Simulation summary

HSE06 gives O₄WZn in #13 (-1.2% uniaxial strain along [001]) a calculated energy gap of 4.4 eV.

PBEsol gives CaCl₃Cs₂I in #71 a highest Gamma-point phonon wavenumber of the calculated cell of 254.3 1/cm.

SCAN+rVV10 predicts that ordered Al₁.₅Ga₀.₅CO in #42 (-1.6% uniaxial strain along [010]) has an E(ε) − E(0) of 2.120 meV/atom and a tension-positive uniaxial stress of -3.792 GPa.

r²SCAN predicts that Au₂InY in #139 has a cell volume per atom of 21 Å³/atom. Experiment gives Au2InY (Fm-3m) a volume of 20.58 Å³/atom (diffraction).

PBEsol predicts that CaSn₂ in #164 (remark: without LO-TO splitting) has a highest-frequency Γ mode without LO–TO splitting of 160 1/cm.

MACE-MPA-0 (machine-learned potential) predicts that Be₅Cu in #216 has a lowest ω_opt(Γ) (< 0 if imaginary) of 242.2 1/cm.

rev-vdW-DF2 predicts that S₂Se₄Sn₂V in #156 (on the lattice of TaSn2S2Se4) has a total magnetic moment per atom of 0.1 Bohr magnetons per atom.

LDA gives Br₄InNa₂Tl in #10 (+3% uniaxial strain along [100]) an E(ε) − E(0) of 1.154 meV/atom and a tension-positive uniaxial stress of 0.482 GPa.